Relaxed structures from a DFT study of interstitial Au in GaSb (F-43m)

They can include metastable forms and reference structures, such as a clean host or a free molecule. Learned potentials proposed many of the starting structures, and made any amorphous part.

A periodic cell (AuGa27Sb27, charge +1), relaxed in r2SCAN+rVV10:
55
Lattice="9.157 0 -9.157 0 9.157 -9.157 9.157 9.157 0" pbc="T T T"
Sb 10.704 10.591 -16.87
Sb 16.861 16.698 -16.871
Sb 13.694 13.759 -16.797
Ga 15.189 12.26 -15.217
Sb 10.475 13.705 -13.874
Sb 13.817 16.917 -13.792
Sb 10.675 7.613 -13.732
Sb 7.617 10.646 -13.743
Sb 13.673 10.694 -13.719
Sb 16.777 13.732 -13.703
Au 12.942 14.462 -12.974
Ga 9.16 9.144 -12.22
Ga 15.21 9.155 -12.234
Ga 12.125 12.158 -12.165
Ga 6.179 6.129 -12.13
Sb 10.761 16.684 -10.78
Sb 10.675 4.562 -10.687
Sb 13.708 7.628 -10.699
Sb 16.847 10.585 -10.73
Sb 4.577 10.692 -10.69
Sb 7.597 13.732 -10.705
Sb 7.646 7.684 -10.621
Sb 10.597 10.701 -10.642
Sb 13.82 13.661 -10.5
Ga 9.234 18.192 -9.259
Ga 9.161 6.083 -9.164
Ga 12.192 9.169 -9.195
Ga 6.245 2.891 -9.115
Ga 3.062 6.082 -9.116
Ga 6.078 9.193 -9.124
Ga 9.092 12.254 -9.116
Sb 10.61 7.705 -7.667
Sb 7.628 4.576 -7.636
Sb 4.574 7.633 -7.621
Sb 13.733 10.646 -7.641
Sb 7.564 10.74 -7.589
Sb 10.686 13.713 -7.609
Ga 15.394 9.142 -6.256
Ga 9.1 2.884 -6.249
Ga 12.146 6.181 -6.199
Ga 3.072 3.035 -6.105
Ga 6.086 6.091 -6.109
Ga 3.042 9.135 -6.093
Ga 9.104 9.204 -6.099
Ga 9.162 15.222 -6.078
Sb 4.571 4.573 -4.582
Sb 7.587 7.65 -4.603
Sb 10.685 10.685 -4.594
Ga 3.071 0.023 -3.078
Ga 6.093 3.041 -3.075
Ga 3.038 6.087 -3.053
Ga 9.089 6.104 -3.094
Ga 9.165 12.194 -3.062
Ga 3.051 3.05 -0.01
Ga 6.066 6.09 -0.032

A periodic cell (AuGa27Sb27, charge -1), relaxed in r2SCAN+rVV10 with forces of up to 0.11 eV/Å left:
55
Lattice="9.157 0 -9.157 0 9.157 -9.157 9.157 9.157 0" pbc="T T T"
Sb 10.675 10.725 -16.775
Sb 13.759 13.759 -16.826
Sb 16.791 16.813 -16.778
Ga 9.177 6.127 -15.258
Ga 12.194 9.181 -15.254
Ga 12.226 15.253 -15.238
Sb 16.838 13.739 -13.756
Sb 10.667 7.669 -13.723
Sb 7.626 10.694 -13.716
Sb 13.72 10.671 -13.713
Au 13.662 13.637 -13.701
Sb 10.631 13.749 -13.699
Sb 13.727 16.874 -13.732
Ga 15.203 15.209 -12.251
Ga 9.168 3.076 -12.206
Ga 12.198 6.139 -12.196
Ga 9.108 9.138 -12.18
Ga 15.264 9.179 -12.188
Ga 12.127 12.147 -12.128
Sb 10.674 4.608 -10.665
Sb 7.568 7.589 -10.715
Sb 13.726 7.67 -10.666
Sb 4.578 10.694 -10.66
Sb 16.785 10.723 -10.668
Sb 7.628 13.756 -10.676
Sb 10.681 16.811 -10.665
Sb 10.592 10.638 -10.603
Sb 13.69 13.735 -10.614
Ga 12.213 3.083 -9.154
Ga 9.14 6.143 -9.15
Ga 15.271 6.139 -9.175
Ga 6.117 9.15 -9.167
Ga 9.155 0.036 -9.146
Ga 6.085 3.071 -9.129
Ga 3.036 6.126 -9.115
Ga 12.181 9.156 -9.121
Ga 9.135 12.223 -9.13
Sb 7.663 10.657 -7.655
Sb 7.624 4.604 -7.622
Sb 10.688 7.626 -7.595
Sb 4.571 7.669 -7.622
Sb 13.721 10.691 -7.62
Sb 10.678 13.75 -7.615
Ga 6.107 0.041 -6.102
Ga 3.045 3.064 -6.085
Ga 9.136 3.077 -6.082
Ga 6.097 6.135 -6.095
Ga 9.166 9.162 -6.106
Ga 6.12 12.184 -6.126
Sb 4.569 4.604 -4.564
Sb 7.628 7.663 -4.565
Sb 10.675 10.69 -4.563
Ga 3.046 0.038 -3.035
Ga 6.094 3.067 -3.038
Ga 9.135 6.136 -3.031

A periodic cell (AuGa27Sb27, net moment 1 μB), relaxed in r2SCAN+rVV10 with forces of up to 0.11 eV/Å left:
55
Lattice="9.157 0 -9.157 0 9.157 -9.157 9.157 9.157 0" pbc="T T T"
Sb 13.698 13.766 -16.86
Sb 10.684 10.661 -16.818
Sb 16.801 16.764 -16.817
Ga 15.136 12.312 -15.159
Sb 7.617 10.676 -13.751
Sb 10.609 13.705 -13.758
Sb 13.739 16.836 -13.772
Sb 10.672 7.639 -13.738
Sb 13.664 10.659 -13.675
Sb 16.843 13.761 -13.725
Au 13.472 13.872 -13.509
Ga 6.137 6.123 -12.2
Ga 12.193 6.109 -12.214
Ga 9.122 9.142 -12.222
Ga 12.081 12.11 -12.088
Sb 10.669 4.581 -10.689
Sb 13.719 7.636 -10.691
Sb 7.608 7.66 -10.654
Sb 4.574 10.675 -10.698
Sb 16.802 10.663 -10.705
Sb 7.629 13.725 -10.7
Sb 10.698 16.769 -10.71
Sb 10.55 10.623 -10.572
Sb 13.736 13.706 -10.625
Ga 3.047 6.106 -9.152
Ga 9.134 6.097 -9.168
Ga 15.293 12.165 -9.155
Ga 9.167 18.288 -9.187
Ga 12.2 9.145 -9.146
Ga 6.098 9.193 -9.125
Ga 9.075 12.213 -9.082
Sb 7.619 4.576 -7.636
Sb 4.57 7.636 -7.634
Sb 10.612 7.675 -7.648
Sb 7.532 10.748 -7.552
Sb 13.732 10.674 -7.64
Sb 10.691 13.726 -7.639
Ga 9.137 3.006 -6.153
Ga 12.153 6.137 -6.177
Ga 15.289 9.154 -6.154
Ga 3.058 3.048 -6.108
Ga 0.03 6.104 -6.125
Ga 6.094 6.108 -6.108
Ga 3.043 9.151 -6.11
Ga 9.102 9.201 -6.115
Sb 4.569 4.584 -4.582
Sb 7.624 7.632 -4.586
Sb 10.685 10.675 -4.593
Ga 6.094 3.05 -3.066
Ga 9.143 6.107 -3.059
Ga 6.097 9.144 -3.058
Ga 12.206 9.161 -3.067
Ga 9.173 12.194 -3.064
Ga 3.039 3.037 -0.032
Ga 6.106 6.106 -0.045

A periodic cell (AuGa27Sb27, net moment 1 μB), relaxed in r2SCAN+rVV10 with forces of up to 0.10 eV/Å left:
55
Lattice="9.157 0 -9.157 0 9.157 -9.157 9.157 9.157 0" pbc="T T T"
Sb 10.695 10.702 -16.759
Sb 13.727 13.767 -16.763
Sb 16.769 16.832 -16.764
Ga 9.108 6.146 -15.224
Ga 12.197 9.18 -15.21
Ga 9.171 12.199 -15.216
Ga 15.249 12.239 -15.239
Sb 10.668 7.643 -13.702
Sb 7.62 10.7 -13.699
Sb 13.728 10.713 -13.705
Sb 10.672 13.767 -13.711
Sb 16.764 13.764 -13.703
Sb 13.721 16.822 -13.713
Ga 6.088 6.14 -12.191
Ga 12.201 6.134 -12.165
Ga 9.141 9.168 -12.183
Ga 15.254 9.181 -12.192
Ga 6.108 12.22 -12.156
Ga 12.173 12.213 -12.192
Sb 10.678 4.602 -10.659
Sb 7.617 7.647 -10.655
Sb 13.731 7.667 -10.66
Sb 10.659 10.698 -10.658
Sb 16.849 10.688 -10.732
Sb 7.626 13.772 -10.653
Sb 13.685 13.777 -10.708
Sb 10.653 16.881 -10.697
Sb 4.577 10.7 -10.644
Ga 2.976 6.207 -9.156
Ga 15.3 12.185 -9.225
Ga 9.147 0.042 -9.12
Ga 12.205 3.08 -9.134
Ga 9.16 6.13 -9.141
Ga 15.251 6.14 -9.132
Ga 6.112 9.181 -9.133
Ga 12.195 9.178 -9.136
Ga 9.133 12.222 -9.137
Au 4.654 4.708 -7.757
Sb 7.683 4.566 -7.613
Sb 4.595 7.694 -7.569
Sb 10.672 7.658 -7.61
Sb 7.619 10.709 -7.601
Sb 13.75 10.694 -7.643
Sb 10.607 13.797 -7.624
Ga 6.09 0.031 -6.077
Ga 3.084 3.138 -6.132
Ga 12.199 6.135 -6.082
Ga 9.178 9.208 -6.082
Ga 6.178 6.114 -6.027
Sb 10.713 10.747 -4.594
Sb 4.6 4.615 -4.498
Sb 7.664 7.694 -4.543
Ga 3.051 0.064 -3.053
Ga 0.031 3.084 -3.074
Ga 9.154 6.131 -3.022

A periodic cell (AuGa27Sb27, net moment 1 μB), relaxed in r2SCAN+rVV10:
55
Lattice="9.157 0 -9.157 0 9.157 -9.157 9.157 9.157 0" pbc="T T T"
Sb 10.644 10.756 -16.848
Sb 13.706 13.753 -16.795
Sb 16.763 16.813 -16.801
Ga 12.096 9.2 -15.31
Ga 15.215 12.23 -15.26
Ga 18.252 15.258 -15.272
Sb 10.585 7.669 -13.767
Sb 7.602 10.705 -13.751
Sb 13.665 10.764 -13.721
Sb 10.659 13.745 -13.74
Sb 16.745 13.742 -13.738
Sb 13.71 16.806 -13.743
Ga 9.178 3.113 -12.218
Ga 9.085 9.166 -12.204
Ga 15.272 9.203 -12.167
Ga 12.129 12.226 -12.169
Ga 9.154 15.222 -12.167
Ga 15.223 15.268 -12.214
Sb 10.743 4.673 -10.781
Sb 7.579 7.641 -10.682
Sb 4.544 10.71 -10.698
Sb 10.622 10.673 -10.666
Sb 16.807 10.744 -10.702
Sb 7.589 13.73 -10.671
Sb 13.698 13.738 -10.688
Sb 10.654 16.808 -10.691
Sb 13.735 7.681 -10.637
Ga 12.177 3.117 -9.21
Ga 9.203 6.13 -9.241
Ga 6.052 9.17 -9.174
Ga 18.287 9.176 -9.171
Ga 15.239 12.215 -9.181
Ga 12.115 15.208 -9.184
Ga 15.237 6.114 -9.147
Ga 12.178 9.174 -9.137
Ga 9.084 12.18 -9.14
Sb 7.712 4.556 -7.751
Sb 4.505 7.609 -7.731
Sb 10.662 7.643 -7.635
Sb 7.562 10.666 -7.608
Sb 13.719 10.708 -7.643
Sb 10.611 13.716 -7.629
Ga 6.19 6.022 -6.222
Ga 9.139 3.066 -6.111
Ga 12.188 6.118 -6.107
Ga 9.153 9.174 -6.118
Ga 15.237 9.173 -6.115
Ga 12.184 12.216 -6.12
Au 4.888 7.869 -4.923
Sb 4.607 4.568 -4.65
Sb 7.711 7.618 -4.567
Sb 10.661 10.707 -4.59
Ga 3.15 6.231 -3.186
Ga 6.076 3.058 -3.067
Ga 12.183 9.174 -3.065

A periodic cell (AuGa27Sb27, charge -1), relaxed in r2SCAN+rVV10 with forces of up to 0.13 eV/Å left:
55
Lattice="9.157 0 -9.157 0 9.157 -9.157 9.157 9.157 0" pbc="T T T"
Ga 12.136 12.09 -18.231
Sb 16.646 16.621 -16.924
Sb 10.576 10.564 -16.755
Sb 13.676 13.651 -16.698
Ga 9.141 12.147 -15.257
Ga 15.268 18.209 -15.331
Ga 12.203 15.222 -15.213
Sb 10.622 7.606 -13.783
Sb 7.642 10.578 -13.814
Sb 13.724 10.632 -13.743
Sb 10.678 13.682 -13.739
Sb 16.788 13.711 -13.733
Sb 13.734 16.775 -13.73
Ga 12.153 6.113 -12.26
Ga 6.137 12.106 -12.273
Ga 3.058 9.132 -12.19
Ga 9.151 9.122 -12.232
Ga 12.214 12.163 -12.205
Ga 18.303 12.186 -12.191
Ga 9.194 15.215 -12.216
Ga 15.264 15.24 -12.205
Sb 10.629 4.557 -10.655
Sb 7.645 7.607 -10.677
Sb 13.693 7.673 -10.723
Sb 10.678 10.632 -10.691
Sb 16.783 10.644 -10.681
Sb 7.702 13.653 -10.744
Sb 13.736 13.704 -10.681
Sb 10.677 16.764 -10.683
Sb 4.593 10.607 -10.648
Ga 12.203 9.143 -9.151
Ga 9.181 12.171 -9.172
Ga 12.209 15.236 -9.153
Ga 9.079 18.201 -9.152
Ga 9.146 6.09 -9.124
Ga 6.135 9.11 -9.13
Ga 15.266 12.175 -9.15
Sb 7.633 4.551 -7.62
Sb 4.575 7.615 -7.623
Sb 10.695 7.608 -7.605
Sb 13.736 10.647 -7.628
Sb 7.647 10.67 -7.619
Sb 10.675 13.71 -7.633
Ga 9.092 15.242 -6.167
Ga 6.128 6.099 -6.12
Ga 3.023 9.116 -6.101
Ga 9.178 9.15 -6.082
Ga 6.102 12.167 -6.074
Ga 12.22 12.189 -6.117
Sb 4.59 4.57 -4.641
Sb 7.652 7.606 -4.567
Sb 10.702 10.683 -4.558
Ga 6.106 9.142 -3.059
Au 4.405 4.377 -1.682
Ga 5.929 5.875 -0.165

A periodic cell (AuGa27Sb27, net moment 1 μB), relaxed in r2SCAN+rVV10 with forces of up to 0.11 eV/Å left:
55
Lattice="9.157 0 -9.157 0 9.157 -9.157 9.157 9.157 0" pbc="T T T"
Sb 10.677 10.645 -16.813
Sb 13.731 13.702 -16.816
Sb 16.772 16.752 -16.8
Ga 9.168 12.173 -15.293
Ga 12.203 15.218 -15.294
Ga 15.238 18.277 -15.269
Sb 10.687 7.595 -13.758
Sb 13.729 10.659 -13.762
Sb 10.674 13.706 -13.763
Sb 16.775 13.717 -13.758
Sb 7.674 10.65 -13.75
Sb 13.685 16.74 -13.731
Ga 9.17 9.111 -12.224
Ga 6.118 12.182 -12.217
Ga 12.203 12.186 -12.235
Ga 15.252 15.241 -12.233
Ga 12.1 18.223 -12.163
Sb 10.684 4.542 -10.709
Sb 7.636 7.591 -10.704
Sb 13.735 7.597 -10.713
Sb 4.562 10.629 -10.664
Sb 10.682 10.654 -10.708
Sb 16.783 10.654 -10.713
Sb 7.625 13.712 -10.689
Sb 13.727 13.715 -10.712
Sb 10.596 16.705 -10.639
Ga 9.159 6.062 -9.183
Ga 6.11 9.103 -9.174
Ga 12.198 9.11 -9.198
Ga 18.272 9.127 -9.153
Ga 3.036 12.176 -9.169
Ga 9.15 12.167 -9.182
Ga 15.265 12.187 -9.204
Ga 12.206 15.225 -9.171
Sb 7.635 4.536 -7.66
Sb 10.681 7.591 -7.662
Sb 7.622 10.648 -7.658
Sb 13.725 10.655 -7.71
Sb 10.648 13.73 -7.666
Sb 4.571 7.595 -7.65
Ga 12.176 12.196 -6.172
Ga 6.113 6.074 -6.148
Ga 3.05 9.126 -6.126
Ga 9.136 9.099 -6.149
Ga 6.102 12.182 -6.13
Ga 9.142 15.242 -6.121
Sb 4.573 4.586 -4.612
Sb 7.616 7.595 -4.606
Sb 10.617 10.646 -4.614
Au 4.485 1.502 -4.525
Ga 3.044 6.079 -3.071
Ga 9.132 6.057 -3.088
Ga 6.097 9.132 -3.081
Ga 9.137 12.193 -3.071
Ga 6.095 6.08 -0.018

A periodic cell (AuGa27Sb27, charge -1), relaxed in r2SCAN+rVV10 with forces of up to 0.16 eV/Å left:
55
Lattice="9.157 0 -9.157 0 9.157 -9.157 9.157 9.157 0" pbc="T T T"
Ga 12.197 12.189 -18.199
Ga 15.196 15.217 -18.173
Sb 10.594 10.585 -16.872
Sb 13.714 13.697 -16.693
Sb 16.732 16.779 -16.704
Ga 9.163 6.132 -15.262
Ga 9.213 12.175 -15.297
Ga 6.109 9.201 -15.197
Ga 12.207 9.223 -15.237
Ga 15.214 12.188 -15.176
Sb 10.725 13.682 -13.776
Sb 16.806 13.784 -13.755
Sb 10.693 7.64 -13.724
Sb 7.655 10.731 -13.699
Sb 13.75 16.808 -13.705
Sb 13.807 10.593 -13.641
Ga 12.255 12.197 -12.261
Ga 9.259 15.202 -12.275
Ga 6.105 6.095 -12.18
Ga 3.102 9.193 -12.18
Ga 9.166 9.159 -12.19
Ga 18.292 12.211 -12.227
Ga 6.139 12.246 -12.146
Sb 15.929 11.074 -11.498
Sb 7.627 7.643 -10.668
Sb 10.675 10.739 -10.695
Sb 7.635 13.835 -10.655
Sb 13.643 13.815 -10.66
Sb 10.725 16.773 -10.741
Sb 10.675 4.551 -10.634
Sb 13.66 7.538 -10.58
Sb 4.592 10.729 -10.629
Au 8.891 1.832 -9.753
Ga 12.158 9.185 -9.152
Ga 9.137 12.249 -9.161
Ga 15.165 12.217 -9.202
Ga 9.136 6.098 -9.14
Ga 3.01 6.166 -9.126
Ga 6.11 9.161 -9.125
Sb 7.614 4.524 -7.655
Sb 4.571 7.649 -7.597
Sb 10.659 7.646 -7.62
Sb 7.61 10.737 -7.615
Sb 13.722 10.671 -7.614
Sb 10.678 13.755 -7.618
Ga 3.038 3.051 -6.089
Ga 6.088 6.062 -6.121
Ga 12.208 6.128 -6.082
Ga 9.131 9.182 -6.112
Sb 4.578 4.559 -4.557
Sb 7.683 7.544 -4.62
Sb 10.679 10.667 -4.556
Ga 3.029 6.073 -3.05
Ga 6.715 8.478 -2.395
Ga 8.441 8.506 -0.69

A periodic cell (AuGa27Sb27, charge -1), relaxed in r2SCAN+rVV10 with forces of up to 0.19 eV/Å left:
55
Lattice="9.157 0 -9.157 0 9.157 -9.157 9.157 9.157 0" pbc="T T T"
Sb 16.796 16.843 -16.868
Sb 10.694 10.721 -16.777
Sb 13.746 13.795 -16.784
Ga 15.259 12.227 -15.278
Au 7.667 7.472 -13.969
Sb 10.764 7.595 -13.818
Sb 13.732 10.716 -13.751
Sb 16.832 13.705 -13.782
Sb 7.601 10.791 -13.743
Sb 10.691 13.757 -13.736
Sb 13.685 16.835 -13.709
Ga 9.029 9.013 -12.351
Ga 9.179 3.074 -12.202
Ga 15.26 9.187 -12.22
Ga 12.168 12.178 -12.202
Ga 15.275 15.247 -12.241
Sb 10.592 10.589 -10.815
Sb 10.69 4.62 -10.68
Sb 13.725 7.661 -10.701
Sb 4.579 10.713 -10.663
Sb 16.783 10.729 -10.695
Sb 13.711 13.717 -10.717
Sb 7.642 13.759 -10.676
Sb 10.679 16.818 -10.673
Sb 7.588 7.617 -10.621
Ga 9.177 0.065 -9.183
Ga 15.27 6.145 -9.179
Ga 12.176 9.199 -9.208
Ga 9.172 12.149 -9.241
Ga 15.234 12.234 -9.167
Ga 12.25 15.264 -9.212
Ga 12.218 3.099 -9.141
Ga 9.15 6.124 -9.137
Ga 6.099 9.167 -9.131
Sb 10.776 13.654 -7.779
Sb 13.717 10.704 -7.664
Sb 7.624 4.586 -7.64
Sb 4.581 7.635 -7.641
Sb 10.689 7.664 -7.643
Sb 7.634 10.713 -7.649
Ga 9.262 15.177 -6.285
Ga 6.074 0.052 -6.098
Ga 9.154 3.1 -6.104
Ga 6.113 6.116 -6.104
Ga 12.203 6.148 -6.093
Ga 3.09 9.171 -6.127
Ga 9.164 9.188 -6.112
Ga 12.225 12.212 -6.125
Sb 4.58 4.583 -4.588
Sb 7.637 7.657 -4.583
Sb 10.693 10.715 -4.58
Ga 3.072 6.114 -3.072
Ga 9.165 6.126 -3.052
Ga 3.029 0.035 -3.025
Ga 6.095 3.103 -3.03

A periodic cell (AuGa64Sb64, charge +1), relaxed in r2SCAN+rVV10:
129
Lattice="-12.2093 0 12.2093 0 12.2093 12.2093 -12.2093 12.2093 0" pbc="T T T"
Ga -5.967 5.96 0.047
Ga -9.15 9.15 0.037
Ga -3.044 6.081 3.038
Ga -9.142 6.098 3.05
Ga -6.104 9.142 3.051
Ga -12.207 9.151 3.063
Ga -9.159 12.207 3.062
Sb -4.574 4.568 4.568
Sb -7.627 7.624 4.579
Sb -10.681 10.678 4.583
Sb -13.726 13.714 4.558
Ga -5.973 0.031 5.968
Ga -0.052 5.961 5.964
Ga -9.144 3.045 6.101
Ga -3.047 3.032 6.077
Ga -6.099 6.095 6.096
Ga -15.239 9.139 6.108
Ga -3.056 9.142 6.098
Ga -9.155 9.151 6.104
Ga -12.208 12.203 6.102
Ga -6.1 12.192 6.096
Ga -9.151 15.235 6.104
Sb -7.628 4.577 7.625
Sb -10.68 7.624 7.625
Sb -4.582 7.626 7.624
Sb -13.729 10.676 7.63
Sb -7.628 10.677 7.624
Sb -16.773 13.73 7.62
Sb -10.682 13.726 7.63
Sb -13.745 16.761 7.619
Ga -9.15 0.027 9.146
Ga -6.105 3.045 9.14
Ga -15.238 6.104 9.143
Ga -3.055 6.099 9.138
Ga -0.043 9.158 9.143
Ga -15.246 12.211 9.148
Ga -12.211 15.25 9.147
Ga -6.112 15.236 9.142
Ga -12.207 3.056 9.155
Ga -9.155 6.103 9.151
Ga -18.222 9.192 9.214
Ga -12.202 9.15 9.153
Ga -6.108 9.151 9.151
Ga -9.155 12.199 9.151
Ga -3.069 12.209 9.152
Ga -9.206 18.222 9.196
Sb -10.68 4.58 10.678
Sb -13.729 7.628 10.678
Sb -7.629 7.625 10.677
Sb -16.765 10.738 10.734
Sb -10.682 10.679 10.678
Sb -4.586 10.679 10.676
Sb -19.839 13.745 10.683
Sb -13.732 13.735 10.685
Sb -7.634 13.728 10.677
Sb -16.781 16.775 10.664
Sb -10.743 16.78 10.731
Sb -13.76 19.84 10.676
Ga -9.157 3.057 12.205
Ga -12.208 6.099 12.204
Ga -6.101 6.093 12.188
Ga -15.249 9.148 12.208
Ga -9.156 9.152 12.199
Ga -3.067 9.154 12.203
Ga -18.332 12.24 12.241
Ga -12.207 12.202 12.204
Ga -6.107 12.203 12.202
Ga -3.011 15.21 12.198
Ga -15.263 15.263 12.206
Ga -9.155 15.255 12.2
Ga -12.249 18.345 12.237
Sb -13.727 4.559 13.72
Sb -16.77 7.622 13.736
Sb -10.681 7.628 13.725
Sb -13.736 10.683 13.734
Sb -7.633 10.678 13.726
Sb -22.877 13.695 13.696
Sb -10.69 13.74 13.725
Sb -4.565 13.714 13.722
Sb -19.832 16.785 13.724
Sb -13.755 16.791 13.746
Sb -7.625 16.762 13.738
Sb -16.79 19.824 13.72
Sb -13.701 22.864 13.697
Sb -19.837 10.686 13.753
Sb -16.786 13.753 13.75
Sb -10.684 19.834 13.752
Ga -9.148 6.105 15.236
Ga -12.21 9.148 15.246
Ga -6.111 9.139 15.233
Ga -9.154 12.215 15.238
Ga -24.413 15.211 15.213
Ga -15.218 24.396 15.213
Ga -15.264 12.209 15.26
Ga -6.085 15.242 15.25
Ga -18.319 15.275 15.275
Ga -12.212 15.268 15.254
Ga -15.279 18.317 15.274
Sb -22.852 16.721 16.72
Sb -16.727 22.838 16.722
Sb -13.742 7.622 16.764
Sb -16.782 10.669 16.776
Sb -10.739 10.743 16.759
Sb -19.832 13.725 16.786
Sb -7.625 13.73 16.768
Sb -13.755 13.757 16.778
Sb -16.813 16.81 16.807
Sb -10.669 16.775 16.777
Sb -19.855 19.849 16.774
Sb -13.726 19.825 16.786
Ga -9.214 9.206 18.219
Ga -12.247 12.245 18.325
Ga -15.278 15.277 18.313
Ga -18.346 18.339 18.336
Ga -12.193 18.302 18.305
Sb -13.761 10.691 19.829
Sb -16.791 13.728 19.825
Sb -10.686 13.745 19.834
Sb -19.853 16.771 19.844
Sb -13.725 16.782 19.828
Sb -23.073 19.786 19.751
Sb -16.778 19.843 19.847
Sb -19.774 23.039 19.775
Au -20.584 20.542 20.576
Sb -16.725 16.719 22.845
Sb -22.841 22.836 22.838
Sb -13.703 13.695 22.871
Sb -19.761 19.777 23.066
Ga -24.372 24.363 24.367

A periodic cell (AuGa64Sb64, charge -1), relaxed in r2SCAN+rVV10:
129
Lattice="-12.2093 0 12.2093 0 12.2093 12.2093 -12.2093 12.2093 0" pbc="T T T"
Ga -6.097 6.096 0.021
Ga -9.17 9.163 0.024
Sb -4.579 4.575 4.573
Sb -7.631 7.629 4.574
Sb -10.685 10.683 4.575
Sb -13.733 13.736 4.574
Ga -6.094 0.029 6.091
Ga -6.105 6.102 6.102
Ga -0.022 6.097 6.096
Ga -15.231 9.163 6.089
Ga -9.159 9.156 6.102
Ga -12.211 12.211 6.106
Ga -9.169 15.239 6.097
Ga -15.26 15.26 6.104
Sb -7.632 4.573 7.629
Sb -10.686 7.629 7.63
Sb -4.577 7.63 7.628
Sb -13.732 10.689 7.628
Sb -7.631 10.684 7.628
Sb -16.776 13.736 7.628
Sb -10.691 13.73 7.632
Sb -13.737 16.778 7.628
Ga -9.162 0.025 9.159
Ga -15.235 6.1 9.158
Ga -9.159 6.102 9.157
Ga -12.216 9.156 9.157
Ga -6.105 9.157 9.157
Ga -0.025 9.167 9.167
Ga -15.279 12.188 9.166
Ga -9.159 12.21 9.157
Ga -12.237 15.235 9.164
Ga -6.098 15.239 9.167
Ga -18.315 15.252 9.154
Ga -15.26 18.31 9.155
Ga -9.209 18.266 9.207
Sb -10.686 4.576 10.681
Sb -13.732 7.629 10.691
Sb -7.632 7.63 10.685
Sb -16.801 10.656 10.671
Sb -10.682 10.678 10.68
Sb -4.578 10.685 10.683
Sb -19.84 13.735 10.691
Sb -13.753 13.711 10.681
Sb -7.633 13.73 10.689
Sb -10.728 16.729 10.721
Sb -16.79 16.784 10.68
Sb -13.737 19.835 10.689
Ga -12.206 0.001 12.204
Ga -15.265 3.059 12.204
Ga -12.212 6.106 12.209
Ga -15.267 9.166 12.204
Ga -9.159 9.157 12.214
Ga -18.304 12.192 12.195
Ga -12.213 12.201 12.209
Ga -6.108 12.212 12.209
Ga -15.269 15.249 12.205
Ga -9.167 15.239 12.226
Ga -21.364 15.259 12.208
Ga -18.314 18.311 12.21
Ga -12.223 18.298 12.218
Ga -15.258 21.363 12.207
Sb -13.735 4.577 13.734
Sb -16.779 7.629 13.737
Sb -10.694 7.629 13.729
Sb -19.842 10.689 13.736
Sb -13.738 10.676 13.731
Sb -7.63 10.691 13.729
Sb -22.892 13.736 13.736
Sb -16.791 13.715 13.724
Sb -10.684 13.717 13.742
Sb -4.576 13.736 13.732
Sb -19.839 16.776 13.73
Sb -13.739 16.775 13.735
Sb -7.632 16.779 13.733
Sb -16.773 19.834 13.727
Sb -10.693 19.832 13.735
Sb -13.734 22.894 13.733
Ga -9.16 6.1 15.234
Ga -6.089 9.166 15.228
Ga -18.306 15.242 15.243
Ga -12.205 3.059 15.263
Ga -15.262 6.105 15.259
Ga -18.314 9.155 15.254
Ga -12.214 9.163 15.256
Ga -21.363 12.21 15.26
Ga -15.26 12.202 15.257
Ga -9.169 12.197 15.268
Ga -3.055 12.209 15.262
Ga -12.207 15.252 15.263
Ga -6.109 15.259 15.255
Ga -15.259 18.294 15.256
Ga -9.158 18.309 15.257
Ga -12.21 21.36 15.256
Sb -19.825 19.835 16.712
Sb -13.739 7.629 16.776
Sb -16.789 10.679 16.787
Sb -10.69 10.673 16.78
Sb -19.839 13.733 16.78
Sb -13.731 13.724 16.786
Sb -7.631 13.736 16.774
Sb -16.77 16.749 16.762
Sb -22.887 16.792 16.787
Sb -10.682 16.783 16.788
Sb -13.731 19.832 16.772
Sb -16.787 22.891 16.785
Ga -15.256 9.156 18.312
Ga -18.313 12.212 18.312
Ga -12.205 12.201 18.301
Ga -15.251 15.247 18.302
Ga -9.157 15.252 18.312
Ga -18.294 18.293 18.289
Ga -12.212 18.311 18.312
Ga -21.349 21.35 18.322
Sb -13.738 10.691 19.839
Sb -16.782 13.734 19.838
Sb -10.694 13.735 19.837
Sb -19.846 16.721 19.844
Sb -13.733 16.776 19.835
Au -19.889 19.746 19.849
Sb -16.716 19.829 19.82
Sb -19.841 22.967 19.827
Sb -22.963 19.83 19.851
Ga -18.351 21.327 21.324
Ga -15.262 12.211 21.361
Ga -12.211 15.259 21.36
Sb -13.737 13.736 22.89
Sb -16.787 16.791 22.886
Sb -22.89 22.895 22.889
Sb -19.858 19.823 22.962
